- Al3PAs2 (Imm2): r²SCAN (remark: doubtful) electron effective mass m* 0.32 m_e
- InGaScAlO$_{6}$ (R3), -0.5% uniaxial strain along [0001]: CHGNet 0.3.0 (machine-learned potential) volume 10.9 Å3/atom
- ZrRuN$_{2}$ (P-6m2), on the lattice of ZrTiN2: PBEsol (remark: doubtful) avg. Fermi velocity v$_{F}$ 2.478 10⁵ m/s
- double perovskite Ba$_{2}$CaMoO$_{6}$: PET-OMAD-S (machine-learned potential) volume 14.5 Å3/atom [lab value: volume = 14.71 Å³/atom (diffraction)]
- h-boron nitride, +1.5% biaxial strain in the (0001) plane: r²SCAN calculated direct band gap 4.029 eV [lab value: BN (hexagonal layered, P63/mmc): smallest direct gap = 6.36 eV (film, 300 K, photocurrent excitation spectroscopy)]
- cinnabar-type CdTe (P3221): MACE-MPA-0+D3(BJ) (machine-learned potential) shear modulus (VRH average) 17.65 GPa, E$_{VRH}$ 47.20 GPa, elastic modulus C$_{11}$ 64.45 GPa, elastic modulus C$_{12}$ 30.60 GPa, elastic modulus C$_{13}$ 41.88 GPa, elastic modulus C$_{33}$ 89.81 GPa [lab value: CdTe (F-43m): shear modulus = 14.2 GPa, Young's modulus = 38 GPa (polycrystal, 298 K)]
- In6GaAs7 (R3m): SevenNet-0 (machine-learned potential) volume 28.8 Å3/atom
- Ti$_{2}$TaN$_{3}$ (Immm): LAK electronic density of states near the Fermi level (within about 0.2 eV) 0.396 states/eV per atom
- SnSb$_{7}$ (R3m): r2SCAN+D3(BJ) compression modulus 38 GPa
- LiBeSb (P63/mmc): PBE (remark: doubtful) electron effective mass m* 0.38 m_e
- Zr$_{2}$TiC$_{3}$ (P-3m1): PBE calculated E$_{g}$ 0.00 eV
- cadmium diarsenide (Pna2$_{1}$): PET-OMat-S (machine-learned potential) E$_{f}$ -0.06 eV/atom [lab value: CdAs2 (I4122): formation enthalpy = -4.2 kcal/mol (298 K)]